Formula  Space group  System  measured  Functional  Calculated smallest direct gap [eV]
InAlPSb  R3m  +1.2% uniaxial deformation along [1-100]  -  PBEsol0  0.705
stannite Cu₂CdSnS₄  I-42m  -  band gap = 1.38 eV (tetragonal)  revPBE0  1.916
NaAgLiSb  P6₃mc  -  -  HSE06  0.360
Sc₂AlN₃  C2/m  -  -  M06-HF  8.069
Cs₂LiScCl₆  P-3m1  fixed Cs₂LiAlCl₆ cell  -  HSE06  5.509
Sr₃Sb₂O₈  R-3m  -  -  HSE06  4.514
AuC₂N₃  Cmcm  -  -  HSE06+D3  3.803
In₂GaAl₂N₅  Imm2  -  -  HSE06  2.305
CsLaIn₂I₆  R3  +1.6% biaxial strain parallel to (0001)  -  HSE03  3.055
CsKYInCl₆  R3  -  -  HSE06  4.365
perovskite KTaO₃  -  under +1.8% shear between [001] and [110]  unstrained KTaO3 (Pm-3m): smallest direct gap = 4.15 eV (295 K, spectroscopic ellipsometry)  TASK  3.743
NaInZrF₆  P312  fixed NaInTiF₆ cell  -  GW (G0W0 from HSE06)  7.342
AgCl  P6₃mc  -  AgCl (Fm-3m): smallest direct gap = 5.15 eV  AM05  1.198
MgSiO₃  Ibam  -  MgSiO3 (enstatite, Pbca): band gap = 8.8 eV (300 K, normal-incidence specular reflectance)  GW (G0W0 from r2SCAN)  7.822
KAuCl2  R-3m  -  -  HSE06  5.263
Sc₃InY₂N₆  P3m1  -  -  HISS  2.656
Y₂ScInN₄  P4mm  -2% biaxial strain parallel to (001)  -  r2SCAN  0.824
Zn₃SSe₂  Imm2  -  -  EV93  2.188
LiBa₂AgP₂  P-6m2  fixed LiBa₂AgAs₂ cell  -  PBEsol  0.678
K2LiGaF6  Fm-3m  -  -  MVS  8.192
InTaO₄  C2/m  -  -  DSH  7.096
defect stannite ZnGa₂Se₄  -  -  band gap = 2.32 eV (defective stannite, single crystal, 298 K, optical absorption)  TASK  2.351
K2PtCl6-type Rb₂TiCl₆  -  -  -  HISS  4.127
CaZn₂P₂  P-3m1  +4.5% uniaxial deformation along [11-20]  -  PBEsol  0.701